Calculated properties

- LaNi2Zn (P63/mmc): DFT-PBEsol a 5.194 Å, c-axis length 16.16 Å, ρ 8.487 g cm⁻³, mean nearest-neighbour distance 2.602 Å, shortest La nearest-neighbour distance 2.907 Å, longest La bond length in the first coordination shell 3.356 Å
- monoclinic FeAs4 (C2/c), (100) biaxial strain, ε = +4.5%: DFT-PBEsol a 5.341 Å, unit cell dimension b 11.55 Å, c-axis length 12.37 Å, ρ 6.197 g cm⁻³, mean nearest-neighbour distance 2.359 Å, shortest As nearest-neighbour distance 2.333 Å
- triclinic K14Fe2O9 (P1): PBE+U a 7.805 Å, unit cell dimension b 7.818 Å, c-axis length 10.77 Å
- monoclinic FeNiP2Br2 (Pm), pressure: 6 GPa: DFT-r2SCAN a 5.240 Å, unit cell dimension b 3.362 Å, c-axis length 5.571 Å, ρ 5.701 g cm⁻³, mean nearest-neighbour distance 2.243 Å
- monoclinic CoPdSi2 (P21): DFT-PBE a 4.640 Å, unit cell dimension b 4.663 Å, c-axis length 4.653 Å, ρ 7.310 g cm⁻³, mean nearest-neighbour distance 2.400 Å, conventional unit-cell parameter β 91.85 deg
- monoclinic CuC5N3H4S (P21), (001) biaxial strain, ε = -0.5%: PBE+D3(BJ) a 3.718 Å, unit cell dimension b 10.50 Å, c-axis length 8.207 Å, ρ 2.111 g cm⁻³, mean nearest-neighbour distance 1.234 Å, shortest Cu nearest-neighbour distance 1.884 Å
- Fe2Zn2C (Cmcm): DFT-PBE a 2.607 Å, unit cell dimension b 25.67 Å, c-axis length 9.733 Å
- Co2HfSi2 (I4/mmm), at 12 GPa: DFT-PBE a 3.664 Å, c-axis length 9.478 Å, ρ 9.202 g cm⁻³, mean nearest-neighbour distance 2.332 Å, shortest Hf nearest-neighbour distance 2.830 Å, longest Hf bond length in the first coordination shell 2.995 Å
- normal spinel MgIn2S4: DFT-PBEsol a 10.76 Å, ρ 4.079 g cm⁻³, mean nearest-neighbour distance 2.507 Å [experimental value: a = 10.687 Å (spinel), density = 4.132 g/cm³ (spinel, X-ray density)]
- rhombohedral Pt3NiAl4 (R3): DFT-PBEsol a 6.806 Å, c-axis length 8.313 Å, ρ 11.23 g cm⁻³, mean nearest-neighbour distance 2.508 Å, shortest Pt nearest-neighbour distance 2.511 Å, longest Pt bond length in the first coordination shell 3.012 Å
- tetragonal ordered Ga0.5Al0.5P (P-4m2), pressure: 4.5 GPa: DFT-r2SCAN a 3.808 Å, c-axis length 5.380 Å, ρ 3.377 g cm⁻³, mean nearest-neighbour distance 2.331 Å, shortest P nearest-neighbour distance 2.331 Å, longest P bond length in the first coordination shell 2.331 Å
- tetragonal HfO2, (001) biaxial strain, ε = +2%: DFT-PBE a 3.661 Å, c-axis length 5.191 Å, ρ 10.05 g cm⁻³, mean nearest-neighbour distance 2.083 Å, shortest O nearest-neighbour distance 2.083 Å, longest O bond length in the first coordination shell 2.083 Å [experimental value: unstrained HfO2 (phase not stated): density = 10.2 g/cm³]
- hexagonal Gd3Ni8Al (P63/mmc): PBE+U a 5.093 Å, c-axis length 16.11 Å
- trigonal Al5BN6 (P3m1), pressure: 10 GPa: DFT-r2SCAN a 2.990 Å, c-axis length 14.43 Å, ρ 3.416 g cm⁻³, mean nearest-neighbour distance 1.778 Å, shortest N nearest-neighbour distance 1.503 Å, longest N bond length in the first coordination shell 1.877 Å
- hexagonal Lu2Mn6Rh3C6 (P6/mmm): DFT-PBE a 5.274 Å, c-axis length 8.283 Å
- cubic Li6MnCl8 (Fm-3m): DFT-PBE a 10.37 Å, ρ 2.264 g cm⁻³, mean nearest-neighbour distance 2.562 Å
- tetragonal ordered PbHf0.5Ti0.5O3 (P4mm), (110) biaxial strain, ε = -1.6%: DFT-PBEsol a 5.618 Å, c-axis length 4.120 Å, ρ 9.410 g cm⁻³, mean nearest-neighbour distance 2.040 Å, shortest Pb nearest-neighbour distance 2.533 Å, longest Pb bond length in the first coordination shell 2.842 Å
- monoclinic SnGeSiO6 (P2): DFT (LDA) a 5.340 Å, unit cell dimension b 5.971 Å, c-axis length 5.447 Å, ρ 3.433 g cm⁻³, mean nearest-neighbour distance 1.688 Å, conventional unit-cell parameter β 118.5 deg
- YBa2Cu3O7 (Pmmm), -1.5% biaxial strain in the (010) plane: DFT-PBEsol a 3.730 Å, unit cell dimension b 3.917 Å, c-axis length 11.33 Å, ρ 6.683 g cm⁻³, mean nearest-neighbour distance 2.062 Å, shortest Y nearest-neighbour distance 2.347 Å [experimental value: YBa2Cu3O7 (Pmmm): a = 3.819, b = 3.883, c = 11.669 Å (295 K, on the paper's own axes); unstrained YBa2Cu3O7 (Pmmm): density = 6.3 g/cm³ (oxygen content 7-x)]
- NbN (P63mc): DFT-r2SCAN a 3.175 Å, c-axis length 6.011 Å, ρ 6.766 g cm⁻³, mean nearest-neighbour distance 1.973 Å, minimum Nb–neighbor distance d_min 1.973 Å [experimental value: NbN (hexagonal): density = 8.4 g/cm³]
- monoclinic Hf2TiMoSi2 (P21/m): DFT-PBE a 6.935 Å, unit cell dimension b 3.568 Å, c-axis length 8.244 Å, ρ 9.069 g cm⁻³, mean nearest-neighbour distance 2.617 Å, conventional unit-cell parameter β 90.40 deg
- tetragonal PbTiO3 (P4mm), -3% biaxial strain in the (001) plane: DFT-PBEsol a 3.759 Å, c-axis length 4.633 Å, ρ 7.688 g cm⁻³, mean nearest-neighbour distance 1.975 Å, shortest Pb nearest-neighbour distance 2.469 Å, longest Pb bond length in the first coordination shell 2.765 Å [experimental value: unstrained PbTiO3 (macedonite, tetragonal perovskite, P4mm): density = 7.82 g/cm³; unstrained PbTiO3 (tetragonal perovskite (E2_1), P4mm): a = 3.9, c = 4.14 Å]
- delta-Al3Ni2 (P-3m1): DFT-PBE a 4.042 Å, c-axis length 4.906 Å, ρ 4.744 g cm⁻³, mean nearest-neighbour distance 2.444 Å, shortest Ni nearest-neighbour distance 2.442 Å, longest Ni bond length in the first coordination shell 2.741 Å [experimental value: a = 4.036, c = 4.897 Å (D5_13), density = 4.9 g/cm³]
- tetragonal La2Mn2O3Se2 (I4/mmm), nonmagnetic calculation: DFT-PBE a 3.983 Å, c-axis length 18.04 Å, ρ 6.890 g cm⁻³, mean nearest-neighbour distance 2.279 Å [experimental value: La2Mn2O3Se2 (I4/mmm): a = 4.141, c = 18.859 Å (powder, 295 K, X-ray Rietveld refinement)]